LDA predicts that Ni3Au3InSn (space group Pmm2) has a volume of 16 Å³/atom.
PBEsol predicts that Cr3GeP (space group P-421m) has a net magnetic moment of 0.2 μB/atom.
GLLB-SC predicts that PtH4 (space group I41md) (+1% equibiaxial strain in (001)) has a calculated smallest direct gap of 3.833 eV.
PBE predicts that MnCoAs (space group P4/nmm) (+2% equibiaxial strain in (001)) has a largest spin moment on one atom of 3.284 μB.
r2SCAN gives PbB2GeO6 (space group R-3) (-1.5% equibiaxial strain in (0001)) a calculated band gap of 4.5 eV.
PBEsol gives RuCo2Ni2Si10 (space group R3m) (-3% uniaxial deformation along [1-100]) a calculated band gap of 0.0 eV.
PBE+U gives Ba2EuBr6 (space group P42/mnm) a largest spin moment on one atom of 6.740 μB.
PBE predicts that ScGaN2 (space group P4/mmm) (+4.5% biaxial strain in the (001) plane) has a strain normal to the (001) plane of -3.242 %.
PET-OMat-S (machine-learned potential) predicts that GdTl3 (space group Pm-3m) has a bulk modulus of 45 GPa.
GW (G0W0 from PBEsol) predicts that AsF5 (arsenic pentafluoride) (space group I4/m) has a calculated band gap of 8.2 eV.
MACE-MPA-0 (machine-learned potential) predicts that CsSnI2Br (space group Imma) (C2/m ordering) has a shear modulus (Hill average) of 8.06 GPa, a Young's modulus (Hill average) of 21.02 GPa, a highest zone-centre vibration of the computed cell of 136.3 cm⁻¹, an energy relative to the P4/mmm order of 3.815 meV/atom, a Poisson's ratio (Hill average) of 0.305 and a longitudinal speed of sound in a polycrystal of 2.622 km/s.
PBEsol gives ScYAl2O6 (space group P-3m1) (remark: without LO-TO splitting) a highest zone-center phonon frequency of 814 cm-1.
PBE+D3(BJ) predicts that ordered In0.75Ga0.25Te0.25Se0.75 (space group P3m1) (-1.2% uniaxial deformation along [1-100]) has a volume of 29 Å³/atom.
In the lab, ZnO (P63mc) shows a volume of 11.90 Å³/atom (293 K, diffraction). LDA predicts that zincite (zinc oxide) has a volume of 12 Å³/atom.
LDA gives InAlSe2Te (space group Cm) (+1.5% uniaxial strain along [100], other dimensions held) a density of states within about 0.2 eV of the Fermi level of 0.121 states/eV per atom.
GFN1-xTB (tight binding) gives ZrS2 (space group P21/c) (-1.6% biaxial strain in the (010) plane) a calculated smallest direct gap of 0.729 eV.
GLLB-SC gives HfGeSi2O8 (space group Pmmm) (+2.4% uniaxial deformation along [100]) a calculated band gap of 3.9 eV.
WC gives MnPtNi6 (space group Fm-3m) (+2.25% uniaxial deformation along [001]) a net magnetic moment of 0.9 μB/atom.
PET-OMAD-S (machine-learned potential) predicts that NbMoSe2S2 (space group P3m1) (ordered P3m1 structure with 10% unlike-atom pairs) (remark: doubtful: it includes the strain energy of another functional's geometry) has an energy relative to the P3m1 order with 40% unlike pairs of 3.365 meV/atom.
r2SCAN predicts that CoNiTi2O6 (space group R3) has a net magnetic moment of 0.0 μB/atom.
HSEsol predicts that ordered Sr0.5Ca0.5RuO3 (space group Imm2) has a largest spin moment on one atom of 1.452 μB.
PBE gives hcp Ru (space group P63/mmc) (+3% biaxial strain in the (10-10) plane, other dimensions held) a mean distance to the nearest neighbour of 2.720 Å, a shortest distance from Ru to its first shell of neighbours of 2.720 Å and a longest distance from Ru to its first shell of neighbours of 2.801 Å.
PBE gives TiZr3O8 (space group I4/mmm) a volume of 11 Å³/atom.
r2SCAN+rVV10 gives ZnSiO3 (space group C2/m) a calculated smallest direct gap of 3.207 eV.